crystal  symmetry  case  functional  remark  result  experiment
tetragonal strontium dicarbide  -  -3% axial strain in the [110] direction  PBEsol+D4  -  volume per atom 18 Å³/atom  unstrained SrC2 (I4/mmm): volume = 19.09 Å³/atom (diffraction)
magnesium tin nitride  R3m  +2% axial strain in the [0001] direction  SevenNet-0+D3(BJ) (machine-learned potential)  -  lowest zone-centre optic mode frequency (negative when imaginary) 128.6 cm⁻¹  -
Cd6SeSTe4  P3  -  r2SCAN meta-GGA  -  formation enthalpy -0.6 eV atom⁻¹  -
lanthanum yttrium oxide  P-3m1  -  DFT (PBEsol)  -  directionally averaged hole effective mass (harmonic mean) 7.747 m₀  -
BiSbSeTe2  -  2D slab, +3% uniaxial strain along the shortest lattice vector  r2SCAN meta-GGA  -  IP 5.4 eV  -
Sb3InSe2Te4  -  2D slab, uniaxial strain εyy = -0.75%, y in-plane and ⊥ shortest lattice vector  DFT (PBE)  -  unit-cell parameter a 4.226 angstrom; b 7.294 angstrom; ⟨dNN⟩ 2.918 angstrom; out-of-plane distance between the outermost atoms 7.044 angstrom; shortest Sb nearest-neighbour distance 2.890 angstrom; maximum distance from Sb to its first-shell neighbors 3.182 angstrom  -
TiGeO4  Cmmm  -2% biaxial strain in the (100) plane  rigid-ion Morse (force field)  -  volume per atom 10 Å³/atom  -
Sn3Ge5  P3m1  -  DFT (PBEsol)  -  volume per atom 27 Å³/atom  -
GeSi5C6  P3m1  +1.5% uniaxial strain along [11-20]  GLLB-SC  -  calculated VBM–CBM gap 2.7 eV  -
Na2CuClBr2  P3m1  -  GW (G0W0 from PBE)  -  calculated Eg (direct) 2.735 eV  -
Pt2Ge  Pnma  -  DFT (PBEsol)  -  volume per atom 15 Å³/atom  -
platinum(IV) sulfide  -  2D slab  DFT (PBE)  -  lowest zone-centre optic mode frequency (negative when imaginary) 287.7 cm⁻¹  -
TiTaRu2  P4/mmm  -  DFT (PBE)  -  electronic density of states near the Fermi level (within about 0.2 eV) 0.776 states/eV per atom; Fermi velocity averaged over the Fermi surface 3.287 10⁵ m/s  -
Sr3Fe2WO9  P63/mmc  -  PBE+U  -  unit-cell parameter a 5.675 angstrom; unit cell dimension c 14.10 angstrom  -
InLiO  P4/mmm  -  DFT (PBEsol)  -  electronic density of states near the Fermi level (within about 0.4 eV) 0.164 states/eV per atom; largest normal-mode wavenumber at the simulation cell's Brillouin-zone center 423.8 cm⁻¹  -
hexagonal lanthanum(III) oxide  P-3m1  -  HSE06@PBE  -  calculated VBM–CBM gap 5.7 eV  band gap = 6.0 eV (indirect, approximate)
AuCu3O2  R-3m  -  GW (G0W0 from PBE)  -  calculated VBM–CBM gap 0.9 eV  -
MgAl  P2/m  +0.5% uniaxial strain along [001]  DFT-LDA  -  electronic density of states near the Fermi level (within about 0.2 eV) 0.447 states/eV per atom; strain energy 0.029 meV per atom; axial stress under uniaxial loading (tensile positive) 0.253 GPa  -
vanadium monosulfide  Cmcm  fixed VSe cell  DFT (PBEsol)  -  ⟨dNN⟩ 2.529 angstrom; average of the 6 shortest interatomic distances from the S site 2.562 angstrom  -
Pt6GeSi2  P31m  +1.5% biaxial strain parallel to (0001)  r2SCAN+rVV10  -  electronic density of states near the Fermi level (within about 0.2 eV) 0.165 states/eV per atom; strain energy 3.677 meV per atom; mean in-plane stress σ∥ (positive = tensile) 2.590 GPa  -
CaF2-type PtGa2  -  -  DFT-LDA  -  lowest zone-centre optic mode frequency (negative when imaginary) 171.7 cm⁻¹  -
GeSiO4  P-6m2  -  LAK  doubtful  directionally averaged hole effective mass (harmonic mean) 2.506 m₀  -
Zr3NbC4  R-3m  +2.4% uniaxial strain along [1-100]  vdW-DF-cx  -  calculated VBM–CBM gap 0.0 eV  -
Mn4Ir3RhSi4  Pm  -1.6% axial strain in the [010] direction  PET-OMat-S (machine-learned potential)  -  volume per atom 14 Å³/atom  -
BiTiO3  Pm-3m  external pressure of 2 GPa  DFT (PBE)  -  calculated VBM–CBM gap 0.0 eV  -
ScGaN2  R-3m  +1% biaxial strain in the (10-10) plane  HSE03  -  calculated Eg (direct) 3.629 eV  -
B3NPAs  P3m1  -  DFT (PBEsol)  doubtful: it includes the strain energy of another functional's geometry  formation enthalpy -0.1 eV atom⁻¹  -
HfPbSi4N8  Pm  -  GFN1-xTB (tight binding)  -  electron band mass 1.74 m₀  -
magnesium silicide  Fm-3m  -  r2SCAN meta-GGA  -  bulk elastic modulus 58 GPa  bulk modulus = 55 GPa
As2Se5  Fdd2  -  rev-vdW-DF2  doubtful: it relaxed to a cell whose proportions differ from the given one's by over 8%  calculated Eg (direct) 1.134 eV  -
GaInAlN3  P3m1  -  r2SCAN meta-GGA  -  volume per atom 10 Å³/atom  -
Cs2CdPbBr6  P4/mmm  +3% biaxial strain parallel to (100)  DFT (PBEsol)  -  strain energy 10.55 meV per atom; mean in-plane stress σ∥ (positive = tensile) 1.434 GPa  -